We ran DFT-PBEsol on BaBiAs in P2<sub>1</sub>/m and found that its average volume per atom is 32.4 Å3/atom.
We ran PET-OMat-S (machine-learned potential) on 4H-ZnS in P63mc (+2.4% uniaxial strain along [11-20]) and found that its lattice thermal conductivity (κ<sub>xx</sub> + κ<sub>yy</sub> + κ<sub>zz</sub>)/3 at 300 K is 23.08 W m-1 K-1, its lattice contribution to the thermal conductivity normal to the c axis at 300 K is 24.00 W m-1 K-1, its c-axis component of the lattice thermal conductivity tensor at 300 K is 21.23 W m-1 K-1 and its average lattice thermal conductivity of the isotopically pure crystal at 300 K is 24.54 W m-1 K-1. Experimentally, unstrained ZnS (F-43m) has a thermal conductivity of 18.6 W/(m K) (polycrystal, 99.99% dense, 300 K, steady-state longitudinal heat flow). Experimentally, unstrained ZnS (cubic, F-43m) has a thermal conductivity of 0.27 W/(cm K), or 27 W/(m K) (300 K). Experimentally, unstrained ZnS (wurtzite, P63mc) has a thermal conductivity of 27 W/(m K) (in the basal plane).
We ran RS-DDH on F (elemental fluorine) in Fmmm and found that its theoretical direct band gap is 11.17 eV.
We ran DFT-HSE06 on Li<sub>4</sub>SrAs<sub>2</sub> in R-3m and found that its theoretical direct band gap is 2.220 eV.
When MoRhNi in P63/mmc is calculated with DFT-r2SCAN (remark: doubtful), the average volume per atom is 13.4 Å3/atom.
When Si (elemental silicon) is calculated with PET-OMat-S (machine-learned potential), the average volume per atom is 20.4 Å3/atom. When it is measured, the volume is 20.02 Å³/atom (298 K, diffraction).
We ran HISS on Ba2H3I in P-3m1 and found that its theoretical band gap is 3.51 eV.
When Sc2O2S in P-3m1 is calculated with DFT-r2SCAN, the m<sub>e</sub>* is 0.80 m_e.
When MgCuP in P4/nmm is calculated with HLE17, the m<sub>e</sub>* is 0.42 m_e.
We ran PET-MAD-S 1.6 (machine-learned potential) on KZnSb in P-6m2 and found that its average volume per atom is 31.3 Å3/atom. When KZnSb (P63/mmc) is measured, the volume is 31.24 Å³/atom (diffraction).
When SnSi<sub>3</sub> in P3m1 (pressure: 4 GPa) is calculated with DFT-r2SCAN, the average volume per atom is 22.4 Å3/atom.
When Sn<sub>3</sub>Si<sub>2</sub>Ge in Cm is calculated with DFT-PBEsol, the theoretical band gap is 0.17 eV.
When MgNbCu<sub>4</sub> in F-43m is calculated with DFT-r2SCAN, the dimensionless electron–phonon coupling λ<sub>el</sub>-ph is 0.419 and the electronic MFP λ<sub>e</sub> (T = 300 K) is 3.743 nm.
We ran DFT-HSE06 on Hg3MgS2Se2 in Cmm2 and found that its E<sub>f</sub> is -0.55 eV/atom.
We ran DFT-PBEsol on InAl2GaO6 in Cm and found that its compression modulus is 161 GPa.
When TaCu<sub>2</sub>Al in Cmmm is calculated with r2SCAN+rVV10, the DOS near E<sub>F</sub> (about ±0.4 eV) is 0.462 states/eV per atom.
When Zr<sub>5</sub>TaC<sub>2</sub>N<sub>4</sub> in P-6m2 is calculated with OFR2, the DOS near E<sub>F</sub> (about ±0.4 eV) is 0.251 states/eV per atom.
We ran HISS on Cd<sub>2</sub>Zn<sub>3</sub>STe<sub>4</sub> in R3m and found that its average volume per atom is 29.0 Å3/atom.
When xenotime yttrium(III) phosphate in I4<sub>1</sub>/amd is calculated with DFT (LDA), the average volume per atom is 11.5 Å3/atom. As measured, YPO4 (I41/amd) has a volume of 11.94 Å³/atom (diffraction).
We ran MACE-MPA-0+D3(BJ) (machine-learned potential) on AlAsSiS in P3m1 (remark: without LO-TO splitting) and found that its maximum zone-center phonon frequency (no LO-TO splitting) is 491 cm^-1.
We ran DFT-PBEsol on Sr<sub>8</sub>Co<sub>3</sub>Ru in Pm-3m and found that its DOS near E<sub>F</sub> (about ±0.4 eV) is 1.860 states/eV per atom, its near-E<sub>F</sub> spin polarization is -54.62 %, its arithmetic mean of the Voigt and Reuss shear moduli is 10.52 GPa, its Young's modulus (Voigt–Reuss–Hill average) is 26.80 GPa, its elastic constant C<sub>11</sub> is 61.92 GPa and its elastic constant C<sub>12</sub> is -1.28 GPa.
When B<sub>2</sub>S<sub>3</sub> (boron trisulfide) in Cmc2<sub>1</sub> (+1% [100] uniaxial strain, lateral dimensions fixed) is calculated with DFT-HSE06, the theoretical band gap is 3.09 eV. As measured, unstrained B2S3 (phase not stated) has a band gap of 3.7 eV.
We ran DFT-r2SCAN on SrCaZnN<sub>2</sub> in I4mm and found that its theoretical band gap is 1.10 eV.
When MgK<sub>2</sub>ZnH<sub>4</sub>F<sub>2</sub> in I4/mmm is calculated with DFT (LDA), the E<sub>f</sub> is -1.33 eV/atom.
When AlBN<sub>2</sub> in Pm (+1.5% (100) biaxial strain, out-of-plane dimension fixed) is calculated with HSEsol, the theoretical direct band gap is 4.456 eV.
When Hf<sub>4</sub>CoSi in I422 is calculated with MACE-MPA-0 (machine-learned potential), the E<sub>f</sub> is -0.50 eV/atom.
When Sc<sub>3</sub>In<sub>2</sub>N<sub>5</sub> in R-3m is calculated with DFT-r2SCAN, the directional harmonic mean hole mass ⟨1/m<sub>h</sub>*⟩⁻¹ is 0.423 m_e.
We ran EAM (force field) on Ti<sub>3</sub>Cu<sub>4</sub> in I4/mmm ((001) in-plane biaxial strain of -2%) (remark: doubtful: it relaxed to a cell whose proportions differ from the given one's by over 8%) and found that its lowest optical phonon frequency at Γ (imaginary shown as negative) is 96.44 cm^-1.
When SnGe<sub>5</sub>S<sub>2</sub>Te<sub>4</sub> in Cm (uniaxial strain ε = -1% along [100]) is calculated with DFT-r2SCAN, the a is 18.73 Å, the lattice parameter b is 4.104 Å, the c-axis length is 8.714 Å, the mass density is 5.500 g/cm³, the average nearest-neighbor distance ⟨d<sub>NN</sub>⟩ is 2.692 Å and the min. Te–1NN distance is 2.767 Å.
We ran r2SCAN-L on TaNbAsP in Pmm2 (-1% biaxial strain in the (001) plane) and found that its average volume per atom is 16.6 Å3/atom.
We ran DFT-PBEsol on CdHg<sub>6</sub>Se<sub>5</sub>Te<sub>2</sub> in R3m (lattice parameters set to MgHg<sub>6</sub>Se<sub>5</sub>Te<sub>2</sub> values) and found that its lowest optical phonon frequency at Γ (imaginary shown as negative) is 13.72 cm^-1.
We ran DFT-r2SCAN on GeVTe<sub>3</sub> in R-3 (lattice parameters set to GeCrTe<sub>3</sub> values) and found that its max. atomic spin moment m<sub>s</sub> is 2.086 Bohr magnetons.